Computed values

Within DFT (r2SCAN), SrHfSe3 in Cmcm is found to have a high-frequency dielectric constant ε∞ (r2SCAN) of 8.30.

Within DFT (r2SCAN), ilmenite-type CaPbO3 in R-3 is found to have a high-frequency dielectric constant ε∞ (r2SCAN) of 4.44.

Ag₂O in Fd3̄m, cubic was studied in DFT (r2SCAN), where its high-frequency dielectric constant ε∞ (r2SCAN) equals 2.70.

Within DFT (r2SCAN), CuMgCdInSe₄ in I4̄, tetragonal is found to have a high-frequency dielectric constant ε∞ (r2SCAN) of 7.13.

Within DFT (r2SCAN), KBa4Bi3O in I4/mcm is found to have a high-frequency dielectric constant ε∞ (r2SCAN) of 7.79.

Within DFT (r2SCAN), Ag₄O(SeO₄) in I4̄, tetragonal is found to have a high-frequency dielectric constant ε∞ (r2SCAN) of 5.20.

Within DFT (r2SCAN), Al₃VO₇ in R3m, rhombohedral is found to have a high-frequency dielectric constant ε∞ (r2SCAN) of 3.40.

YPO₄ in Cmcm, orthorhombic was studied in DFT (r2SCAN), where its high-frequency dielectric constant ε∞ (r2SCAN) equals 2.90.

BaMgZrTe₄ in I4̄, tetragonal was studied in DFT (r2SCAN), where its high-frequency dielectric constant ε∞ (r2SCAN) equals 6.65.

Within DFT (r2SCAN), Lu₂B₄O₉ in Pc, monoclinic is found to have a high-frequency dielectric constant ε∞ (r2SCAN) of 3.12.

Experimentally, Y2O3 (Ia-3) has an electronic permittivity of 3.7 (square of refractive index). Within DFT (r2SCAN), Y2O3 in Fddd is found to have a high-frequency dielectric constant ε∞ (r2SCAN) of 3.54.

Within DFT (r2SCAN), CsNaPdTe₂ in Cmc2₁, orthorhombic is found to have a high-frequency dielectric constant ε∞ (r2SCAN) of 7.12.

Measurements on In2Se3 (phase not stated) find an electronic permittivity of 9.53. Within DFT (r2SCAN), In₂Se₃ in R3m, rhombohedral is found to have a high-frequency dielectric constant ε∞ (r2SCAN) of 7.23.

Within DFT (r2SCAN), CsGa₃Te₈Cl₁₂ in P1, triclinic is found to have a high-frequency dielectric constant ε∞ (r2SCAN) of 4.44.

Ca₃N₂ in R3̄c, rhombohedral was studied in DFT (r2SCAN), where its high-frequency dielectric constant ε∞ (r2SCAN) equals 6.01.

cubic perovskite BiGaO₃ was studied in DFT (r2SCAN), where its high-frequency dielectric constant ε∞ (r2SCAN) equals 7.76.

Within DFT (r2SCAN), La₄SbO₄I in P2/m, monoclinic is found to have a high-frequency dielectric constant ε∞ (r2SCAN) of 6.70.

Experimentally, MgSe (rock salt, Fm-3m) has an electronic permittivity of 5.9. Within DFT (r2SCAN), MgSe in P42/mnm is found to have a high-frequency dielectric constant ε∞ (r2SCAN) of 4.07.

Within DFT (r2SCAN), BeAlBO₄ in Pnma, orthorhombic is found to have a high-frequency dielectric constant ε∞ (r2SCAN) of 3.07.

Within DFT (r2SCAN), NaInSe₂ in I4₁/amd, tetragonal is found to have a high-frequency dielectric constant ε∞ (r2SCAN) of 7.82.

Experimentally, AlPO4 (P3221) has an electronic permittivity of 2.35 (along c, optical value quoted from Weber's handbook). AlPO₄ in P1̄, triclinic was studied in DFT (r2SCAN), where its high-frequency dielectric constant ε∞ (r2SCAN) equals 2.41.

Within DFT (r2SCAN), zavaritskite (BiOF) is found to have a high-frequency dielectric constant ε∞ (r2SCAN) of 4.57.

Within DFT (r2SCAN), P2O5 in C2 is found to have a high-frequency dielectric constant ε∞ (r2SCAN) of 2.52.

BeZrSiO₅ in P2₁/c, monoclinic was studied in DFT (r2SCAN), where its high-frequency dielectric constant ε∞ (r2SCAN) equals 3.73.